GaAlS3 (C2/m, No. 12) | DFT-r2SCAN | calculated direct gap Eg,dir: 2.156 eV
Li2TaNbO6 (P4/m, No. 83) | DFT-PBEsol | calculated direct gap Eg,dir: 2.312 eV
ferroelectric lithium tantalate | PBEsol0 | calculated direct gap Eg,dir: 6.079 eV; vs lab value: smallest direct gap 4.9 eV (298 K)
B4PN3 (P-43m, No. 215) | DFT-r2SCAN | calculated direct gap Eg,dir: 2.142 eV
SnCdTe2 (R3m, No. 160), +1.5% shear strain between [1-100] and [11-20] | HSE06@PBE (remark: doubtful: the step to a band edge, which was taken from another method's bands, may not hold here) | calculated direct gap Eg,dir: 0.231 eV
monoclinic GaAlO3 | PBE0@PBE | calculated direct gap Eg,dir: 6.097 eV; vs lab value: GaAlO3 (alloy, R-3c): band gap 6.45 eV (film, XPS energy-loss onset)
rhombohedral BiAlO3 (R3c, No. 161) | DFT-r2SCAN | calculated direct gap Eg,dir: 3.528 eV
MoW3Se8, two-dimensional crystal, +1% biaxial strain in its plane | DFT-PBEsol | calculated direct gap Eg,dir: 1.511 eV